the Hubbard-I limit (on PBEsol, with multiplets scaled to measurement) gives Eu3PI3 [Cc] a f-ion oxidation state (Hubbard-I) of 2.
the Hubbard-I limit (on PBEsol, with multiplets scaled to measurement) predicts that CeNi2GeP [I4mm] has a f-ion oxidation state (Hubbard-I) of 3 and a Hubbard-I excitation energy for fⁿ → fⁿ⁺¹ + valence-band hole of 4.3 eV.
the Hubbard-I limit (on PBEsol, with multiplets scaled to measurement) gives EuO [Fm-3m] a f-ion oxidation state (Hubbard-I) of 2.
the Hubbard-I limit (on PBEsol, with multiplets scaled to measurement) gives CeB<sub>2</sub>C<sub>2</sub> [P4/mbm] a f-ion oxidation state (Hubbard-I) of 3 and a Hubbard-I excitation energy for fⁿ → fⁿ⁺¹ + valence-band hole of 4.1 eV.
the Hubbard-I limit (on PBEsol, with multiplets scaled to measurement) predicts that LiEuS2 [R-3m] has a f-ion oxidation state (Hubbard-I) of 3 and a Hubbard-I excitation energy for fⁿ → fⁿ⁺¹ + valence-band hole of 1.5 eV.
the Hubbard-I limit (on PBEsol, with multiplets scaled as the lanthanides' are) gives UNbN2 [R-3m] a f-ion oxidation state (Hubbard-I) of 4 and a Hubbard-I excitation energy for fⁿ → fⁿ⁺¹ + valence-band hole of 0.0 eV.
the Hubbard-I limit (on PBEsol, with multiplets scaled as the lanthanides' are) predicts that U<sub>7</sub>As<sub>2</sub>N<sub>10</sub> [P-3m1] has a f-ion oxidation state (Hubbard-I) of 4 and a Hubbard-I excitation energy for fⁿ → fⁿ⁺¹ + valence-band hole of 2.1 eV.
the Hubbard-I limit (on PBEsol, with multiplets scaled as the lanthanides' are) gives USbSe [P4/nmm] a f-ion oxidation state (Hubbard-I) of 3 and a Hubbard-I excitation energy for fⁿ → fⁿ⁺¹ + valence-band hole of 4.6 eV.
the Hubbard-I limit (on PBEsol, with multiplets scaled to measurement) gives Eu<sub>2</sub>BeZnSi<sub>2</sub> [Pmmn] a f-ion oxidation state (Hubbard-I) of 2.